Simulation summary

DFT (PBEsol) run on monoclinic Mg2Ge2As3P [C2, no. 5] finished: formation enthalpy = -0.25 eV atom⁻¹
MACE-MPA-0 (machine-learned potential) run on hexagonal yttrium dicarbide (YC2) [P6/mmm, no. 191] finished: formation enthalpy = 0.62 eV atom⁻¹; vs experimental value: YC2 (I4/mmm): formation enthalpy -90.9 kJ/mol (give or take 0.059, at 298 K, by Knudsen effusion mass spectrometry)
PET-OMat-S (machine-learned potential) run on HfAg2In [P2/m] finished: formation enthalpy = -0.01 eV atom⁻¹
DFT (PBEsol) run on Cs2InCl5 [I4mm] finished: formation enthalpy = -1.67 eV atom⁻¹
SevenNet-0 (machine-learned potential) run on orthorhombic GaAl2Ni3Fe3Ta3 [Imm2, no. 44] finished: formation enthalpy = -0.45 eV atom⁻¹
DFT (LDA) run on B2 RhTi [Pm-3m, no. 221] finished: formation enthalpy = -0.73 eV atom⁻¹; vs experimental value: RhTi (phase not stated): formation enthalpy -143 kJ/mol (calorimetry at 1400 K, high-temperature mixing calorimetry)
hybrid DFT (HSE06) run on Ag2ZrF6 [P-31m] finished: formation enthalpy = -2.70 eV atom⁻¹
DFT (r2SCAN) run on orthorhombic IrCuBa2Ge6 [Amm2, no. 38] finished: formation enthalpy = -0.46 eV atom⁻¹
PET-MAD-S 1.6 (machine-learned potential) run on monoclinic Pt2Ru4WTa [C2/m, no. 12] finished: formation enthalpy = -0.30 eV atom⁻¹
DFT (PBEsol) run on monoclinic GaIn2P2Sb [Cm, no. 8] finished: formation enthalpy = -0.17 eV atom⁻¹
r²SCAN+SOC run on monoclinic In2CuAg3 [Pm, no. 6] finished: formation enthalpy = -0.01 eV atom⁻¹
hybrid DFT (HSE06) run on monoclinic In3GaP3Sb [Cm, no. 8] finished: formation enthalpy = -0.23 eV atom⁻¹
DFT (PBEsol) run on tetragonal Ag2MgSiS4 [I-4, no. 82] finished: formation enthalpy = -0.67 eV atom⁻¹
BEEF-vdW run on cubic RhHf3 [Fm-3m, no. 225] finished: formation enthalpy = -0.18 eV atom⁻¹
optB88-vdW run on Ti3S4Se2 [Cm] (remark: doubtful: it includes the strain energy of another functional's geometry) finished: formation enthalpy = -1.41 eV atom⁻¹
DFT (PBEsol) run on cubic TaLi3Se4 [P-43m, no. 215] finished: formation enthalpy = -0.97 eV atom⁻¹
r²SCAN+D3(BJ) run on tetragonal AgK2F5 [P4/mmm, no. 123] (remark: doubtful: it includes the strain energy of another functional's geometry) finished: formation enthalpy = -2.10 eV atom⁻¹
r²SCAN+SOC run on Li2HgPbTe4 [I-42m] finished: formation enthalpy = -0.52 eV atom⁻¹
r²SCAN+SOC run on Sn8CSi [I-4] finished: formation enthalpy = 0.26 eV atom⁻¹
PET-OMat-S+D3(BJ) (machine-learned potential) run on chalcopyrite lithium gallium selenide finished: formation enthalpy = -0.91 eV atom⁻¹
DFT (PBEsol) run on TiCuZnGe [Pmmm] finished: formation enthalpy = -0.35 eV atom⁻¹
hybrid DFT (HSE06) run on MnCrAl [P4/nmm] finished: formation enthalpy = 0.79 eV atom⁻¹
DFT (PBEsol) run on rhombohedral HgCaCl2 [R-3m, no. 166] finished: formation enthalpy = -1.73 eV atom⁻¹
MACE-MPA-0 (machine-learned potential) run on K3RbAu2Sb2 [Pm] finished: formation enthalpy = -0.52 eV atom⁻¹
DFT (PBEsol) run on orthorhombic InPd2Pt2 [Immm, no. 71] finished: formation enthalpy = -0.24 eV atom⁻¹
vdW-DF-cx run on rhombohedral Mn3CrMo2 [R-3m, no. 166] finished: formation enthalpy = -0.05 eV atom⁻¹
RPA@r²SCAN run on cubic PtNiV6 [Pm-3, no. 200] finished: formation enthalpy = -0.29 eV atom⁻¹
mBEEF run on Hg3ZnSTe3 [R3m] finished: formation enthalpy = -0.30 eV atom⁻¹
DFT (PBEsol) run on tetragonal HgZnNi2Pt8 [I4/mmm, no. 139] finished: formation enthalpy = -0.11 eV atom⁻¹
DFT (r2SCAN) run on Ti3Ni [Pm-3n] finished: formation enthalpy = -0.18 eV atom⁻¹
rVV10 run on Sr3Y2O6 [I4/mmm] (remark: doubtful: it includes the strain energy of another functional's geometry) finished: formation enthalpy = -3.19 eV atom⁻¹
DFT (r2SCAN) run on tetragonal OsRbCsO4 [I-4, no. 82] finished: formation enthalpy = -1.49 eV atom⁻¹